Computed values

PdTeBrCl (space group P-1)
functional: DFT-HSE06
calculated band gap: 1.5 eV

CsLuZn₃Se₅ (space group R3m, #160)
functional: r2SCAN+rVV10
calculated band gap: 1.9 eV

RbNaSiF₆ (space group F-43m, #216)
functional: DFT-HSE06
calculated band gap: 9.6 eV

NaLiMg₂H₆ (space group Pmc2₁, #26)
functional: DFT-HSE06
calculated band gap: 5.0 eV

K₂Be(SO₄)₂ (space group C2, #5)
functional: DFT-HSE06
calculated band gap: 7.2 eV

LiTaOF₄ (space group I-4, #82)
functional: DFT-HSE06
calculated band gap: 6.1 eV

YPt₂Ge₂ (space group Fmmm, #69), without spin polarization
functional: DFT-r2SCAN
calculated band gap: 0.0 eV

KAu3S2 (space group P213)
functional: HSEsol
calculated band gap: 3.6 eV

HfZrAs2Br2 (space group Pmm2)
functional: DFT-HSE06
calculated band gap: 0.4 eV

NaGeTaO5 (space group C2/c)
functional: DFT-r2SCAN
calculated band gap: 4.1 eV

Na₃MgNbO₅ (space group P-1, #2)
functional: DFT-HSE06
calculated band gap: 5.5 eV

Cs₂RhH₅ (space group Fmm2, #42)
functional: DFT-r2SCAN
calculated band gap: 1.7 eV

TlAu₃S₂ (space group P-3m1, #164)
functional: HSEsol
calculated band gap: 1.2 eV

YCo₂ (space group P4/nmm, #129)
functional: DFT-PBE
calculated band gap: 0.0 eV
experiment: YCo2 (Fd-3m): band gap = 0 eV (a metal, no gap)

ScICl3 (space group C2/m)
functional: DFT-HSE06
calculated band gap: 1.8 eV

GaO (space group P63/mmc)
functional: DFT-HSE06
calculated band gap: 2.2 eV

C3Sb (space group P-3m1)
functional: DFT-HSE06
calculated band gap: 0.0 eV

MgInPTe (space group Pmn21)
functional: HSEsol
calculated band gap: 1.9 eV

manganese arsenide (space group Fm-3m, #225)
functional: DFT-HSE06
calculated band gap: 0.0 eV
experiment: MnAs (P63/mmc): band gap = 0 eV (metallic, no gap)

thallium tungstate (space group P-3m1, #164)
functional: DFT-PBE
calculated band gap: 3.4 eV

CuHgSBr (space group Pmma, #51)
functional: DFT-HSE06
calculated band gap: 1.9 eV

Ba₂WO₅ (space group P4mm, #99)
functional: DFT-HSE06
calculated band gap: 4.6 eV
experiment: Ba2WO5 (Pnma): band gap = 3.9 eV (powder, UV-vis diffuse reflectance)

MgSn₂WO₆ (space group R3m, #160)
functional: DFT-HSE06
calculated band gap: 2.7 eV

LiYCdAs₂ (space group P3m1, #156)
functional: DFT-HSE06
calculated band gap: 1.1 eV